Calculated properties

Within LAK, B19 WIr (space group Pmma) (+2.25% shear strain between [001] and [010]) is found to have a D(E) averaged from about 0.2 eV below to about 0.2 eV above EF of 0.576 states/eV per atom and an average Fermi velocity of 5.925 10⁵ m/s.

Within rev-vdW-DF2+U, ordered Hf0.75Ti0.25O2 (space group Cmmm) (remark: doubtful: it includes the strain energy of another functional's geometry) is found to have a total-energy difference E − E(ordered Immm) of -0.465 meV/atom.

NaNdZr2O6 (space group Fm-3m) was studied in DFT-PBE, where its ΔHf equals -3.0 eV/atom.

Within r2SCAN+D4, Zn2SbBr (space group P3m1) is found to have a D(E) averaged from about 0.2 eV below to about 0.2 eV above EF of 0.130 states/eV per atom.

KSrHfBiO6 (space group F-43m) (+1.5% equibiaxial strain in (001)) was studied in DFT-PBEsol, where its strain energy per atom equals 6.483 meV/atom and its mean biaxial stress (tension positive) equals 4.961 GPa.

Within SevenNet-0 (machine-learned potential), SrCeO3 (space group P3m1) ((0001) plane strained biaxially by -4.5%, remaining dimensions unchanged) is found to have a strain energy per atom of 61.85 meV/atom and a mean biaxial stress (tension positive) of -15.56 GPa.

Within DFT-PBEsol, CrFeCo4Ge2 (space group R-3m) (+2% biaxial strain in the (0001) plane) is found to have a relative change in the (0001) interplanar spacing of -1.109 %.

Within PET-OMAD-S (machine-learned potential), ordered Ga0.5Al0.5P (space group P3m1) ([1-100] axis strained uniaxially by +1%) is found to have a strain energy per atom of 0.670 meV/atom and a uniaxial stress (tension positive) of 1.108 GPa.

Within PBE+D3(BJ), ordered Mg0.5Zn0.5O (space group Pmn2_1) (+3% [010] uniaxial strain, lateral dimensions fixed) is found to have a strain energy per atom of 3.920 meV/atom and a uniaxial stress (tension positive) of 3.966 GPa.

Within EAM (force field), ZrNi3 (space group Pm-3m) is found to have a mean atomic volume of 13 A^3/atom. Experiment gives ZrNi3 (P63/mmc) a volume of 13.13 Å³/atom (diffraction).

Within DFT-PBEsol, Pd2HgAg (space group C2/m) is found to have a Fermi-level density of states of 0.446 states/eV per atom.

Within PET-MAD-S 1.6+D3(BJ) (machine-learned potential), ordered SnSe1.25S0.75 (space group P3m1) is found to have a G_VRH of 20.30 GPa, a Hill-averaged Young's modulus of 51.61 GPa, an E_rel (reference: Cm ordering, 58% unlike pairs) of 3.365 meV/atom and a Poisson's ratio (Voigt–Reuss–Hill average) of 0.271.

CdInGaTe4 (space group P222) was studied in MACE-MPA-0 (machine-learned potential), where its mean atomic volume equals 36 A^3/atom.

GaNi3 (space group Pm-3m) was studied in SevenNet-l3i5 (machine-learned potential), where its mean atomic volume equals 11 A^3/atom.

Within DFT-PBEsol, SiCO4 (space group C2) (remark: doubtful) is found to have a reciprocal of the direction-averaged inverse hole effective mass of 5.715 m_0.

Within DFT-r2SCAN, ScP2S4I (space group P4/mmm) is found to have a ΔHf of -0.5 eV/atom.

Within DFT-PBEsol, LaFeO3 (space group R-3c) (no spin) is found to have a D(E) averaged from about 0.2 eV below to about 0.2 eV above EF of 1.176 states/eV per atom and an energy relative to the ferromagnetically initialized state of 411.2 meV per Fe atom.

Within DFT-PBE, KH2OCl (space group Cmcm) (remark: doubtful: it includes the strain energy of another functional's geometry) is found to have a ΔHf of -1.4 eV/atom.

ordered In0.8Ga0.2As (space group R3m) (at 4 gigapascals) was studied in PET-MAD-S 1.6 (machine-learned potential), where its mean atomic volume equals 26 A^3/atom.

MnGaGe (space group P4/nmm) (+1% biaxial strain in the (100) plane) was studied in RPBE, where its total magnetic moment per atom equals 0.7 Bohr magnetons per atom. Measurements on unstrained MnGaGe (Cu2Sb type, P4/nmm) find a saturation moment per atom of 0.553 μB.

TaSi3C2Ge2 (space group Pm) ([100] axis strained uniaxially by -0.8%) was studied in PW91, where its computed band gap equals 0.0 eV.

Mo3VSe4Te4 (space group Cm) ([100] axis strained uniaxially by +1%) was studied in DFT-PBEsol, where its D(E) averaged from about 0.4 eV below to about 0.4 eV above EF equals 0.498 states/eV per atom.

Within PET-OMat-S (machine-learned potential), Fe2Co3Ni2 (space group I4mm) (remark: without LO-TO splitting) is found to have a top zone-centre optical mode of 297 cm-1.

ScSbO4 (space group P-4m2) was studied in DFT-PBEsol (remark: doubtful: the gap is so narrow that the bands may be crossed or inverted), where its computed band gap equals 0.1 eV.